Computed values

KRu4P4 (Cmmm) by r²SCAN+rVV10 -> volume 22 Å³ per atom
LiV3O6 (Pnnm) by r²SCAN -> largest atomic moment 1.11 μB, magnetisation 0.50 T, size of the spin polarisation at Fermi level 100 %, lead of parallel spins over the best other order 97 meV per magnetic atom
Ni11Fe4S16 (P-3m1) by r²SCAN -> volume 15 Å³ per atom
copper aluminum telluride (Pna2_1) by r²SCAN -> calculated band gap 1.6 eV [experiment: CuAlTe2 (I-42d): band gap = 2.06 eV (approximate)]
RhIrPt (P4mm) by r²SCAN -> formation energy 0.0 eV per atom
europium(II) metasilicate (Pm-3m) by GGA-PBE -> shear modulus 122.8 GPa, Young's modulus 299 GPa
U3TiGe5 (P6_3/mcm) by r²SCAN -> net magnetic moment 0.2 μB per atom
stannous oxide (P6_3/m) by GGA-PBE -> formation energy -1.1 eV per atom [experiment: SnO (P4/nmm): formation enthalpy = -285.8 kJ/mol (298 K, Barin thermochemical tables)]
CsHgCl3 (C2/c) by r²SCAN+rVV10 -> formation energy -1.5 eV per atom
HfTi8C (R3m) by r²SCAN -> formation energy -0.2 eV per atom
Ru2Cl3F5 (C2) by r²SCAN+rVV10 -> density 3.48 g/cm³, energy above competing phases 133 meV/atom, cohesive energy 3.59 eV/atom, states at Fermi level 0.40 per eV per atom
RbCo5In6 (P6/mmm) by r²SCAN -> density 7.43 g/cm³, energy above competing phases 248 meV/atom, cohesive energy 3.09 eV/atom, states at Fermi level 0.47 per eV per atom
Rb3HgClF4 (P4/mmm) by r²SCAN -> volume 24 Å³ per atom
V3AsTe3 (P6_3/m) by r²SCAN -> formation energy -0.6 eV per atom
Mn2Fe5O12 (R3) by r²SCAN+U -> volume 10 Å³ per atom
YB2C2 (P4/mbm), temperature: 2400 by PET-MAD, by classical dynamics at 300 K -> linear thermal expansion at 300 K in dynamics under a universal potential 5.0 10⁻⁶/K
TlCaI3 (Cmcm) by DD-RSH-CAM with spin-orbit coupling -> calculated band gap 4.5 eV
Cs2RbLaF6 (Fm-3m) by GGA-PBE -> net magnetic moment 0.0 μB per atom
Pb2(SeO4)F2 (C2/c) by r²SCAN+rVV10 -> net magnetic moment 0.0 μB per atom
FeBeSi (P3_212) by r²SCAN -> density 5.37 g/cm³, energy above competing phases 10 meV/atom, cohesive energy 4.64 eV/atom [experiment: FeBeSi (Γ): density = 5.13 g/cm³]
cesium magnesium tribromide (P6_3/mmc) by r²SCAN+rVV10 -> energy to give off solid Br 2.71 eV per Br atom, mass that the first step gives off as Br 40.3 %
MgAl2Se4 (Fd-3m) by HSEsol -> volume 22 Å³ per atom
Rb3Fe2O6 (P1) by r²SCAN+U -> volume 18 Å³ per atom
Cs5AuSn4 (P4/n) by HSE -> calculated band gap 1.0 eV